According to DFT-PBE, a 2D form of Mo1 Nb1 Te4 has a DOS near EF (about ±0.2 eV) of 0.352 states/eV per atom. In the lab, unstrained Cu3As (I-43d) shows a volume of 13.91 Å³/atom (diffraction). At the DFT (LDA) level, domeykite (Cu3As) (ε_[001] = -2.25%, uniaxial) shows a mean atomic volume of 13.0 Å³/atom. According to DFT (LDA), Cd1 Ir1 O6 Sr3 in R-3c ((0001)-plane biaxial strain: +1.6%) has a lattice strain Δd/d0 of the (0001) planes of -1.068 %. At the HSE06@PBE level, Ge2OF2 in C2/m (-1.5% biaxial strain in the (001) plane, other dimensions held) shows a calculated minimum direct energy gap of 4.238 eV. Experimentally, unstrained Nb1 P1 (I41md) has a highest zone-centre phonon of 391 cm⁻¹ (single crystal, Raman at room temperature). At the DFT-PBEsol level, Nb1 P1 in I41md (ε_[110] = -1%, uniaxial) (remark: without LO-TO splitting) shows an ω_max(Γ) of 392 cm⁻¹. According to DFT-r2SCAN, L12 PaIr3 ((001)-plane biaxial strain: +2.4%) has a crystal density of 19.47 g/cm^3, a nearest-neighbor distance averaged over all atoms of 2.878 Å, a shortest Pa–X distance (X in the first shell) of 2.878 Å, a longest Pa bond length in the first coordination shell of 2.942 Å and a lattice strain Δd/d0 of the (001) planes of -2.075 %. At the DFT-PBE level, ordered Sc0.5In0.5N in P4/mmm (ε_[001] = -0.75%, uniaxial) shows a mean atomic volume of 12.3 Å³/atom. According to CHGNet 0.3.0 (machine-learned potential), Ca1 Hf2 S6 W2 in P4/mmm has a mean atomic volume of 19.2 Å³/atom. Experimentally, FeB (Pnma) has a volume of 8.23 Å³/atom (300 K, diffraction). According to DFT (LDA), β-FeB (spin-restricted) has a mean atomic volume of 7.5 Å³/atom. According to DFT-r2SCAN, ordered Cd0.2Zn0.8O in R3m (remark: doubtful: it includes the strain energy of another functional's geometry) has a formation enthalpy of -1.52 eV/atom. At the DFT-PBEsol level, a 2D form of ordered MoSe1.75S0.25 (remark: doubtful) shows a CBM depth below vacuum of 3.77 eV. According to PBE+U, Ba1 Co2 Ge2 O7 in Cmcm has a formation enthalpy of -2.13 eV/atom. According to HSE06@PBE, ordered Sn0.5Si0.5O2 in P21 (ε_[001] = -0.75%, uniaxial) has a calculated bandgap of 4.96 eV. At the DFT-PBEsol level, calcite-type VBO3 in R-3c ((0001)-plane biaxial strain: -2.4%) (remark: doubtful) shows a strain energy Es of 13.61 meV atom⁻¹. At the RPBE level, Na2 O3 Te1 in Pma2 (uniaxial [100] strain of +1.5%, laterally clamped) shows an average electron effective mass of 1.00 m0. According to DFT (LDA), B2 WMo in Pm-3m has a formation enthalpy of -0.02 eV/atom. According to PET-OMat-S (machine-learned potential), Li2 Nb2 O7 Sr1 in I4/mmm ((001)-plane biaxial strain: +1%) has a strain energy Es of 2.293 meV atom⁻¹ and a mean in-plane normal stress in the tension-positive convention of 2.949 GPa. According to DFT (LDA), Al1 N8 Y7 in Cm has a direction-averaged hole mass mh (harmonic mean) of 0.448 m0. As measured, CoAl (Pm-3m) has a formation enthalpy of -108.4 kJ/mol (B2). According to DFT-PBEsol, B2 CoAl in Pm-3m has a formation enthalpy of -0.63 eV/atom. At the DFT-PBE level, a sheet of SnSSe (+1.6% biaxial strain in its plane) shows a calculated bandgap of 1.01 eV. At the PET-OMAD-S+D3(BJ) (machine-learned potential) level, Hg3Zn2SeTe4 in R3m shows a mean atomic volume of 29.6 Å³/atom. According to PBE+D3(BJ), La1 Te6 Y1 in Amm2 ((001)-plane biaxial strain: +2.4%) has a longest La bond length in the first coordination shell of 3.372 Å and a lattice strain Δd/d0 of the (001) planes of -1.588 %. According to HSE06@PBE, high-temperature tetragonal NbPO5 has a calculated bandgap of 5.35 eV. At the DFT-PBEsol level, Li2 S6 Sn1 W1 in R3 shows an average electron effective mass of 0.28 m0.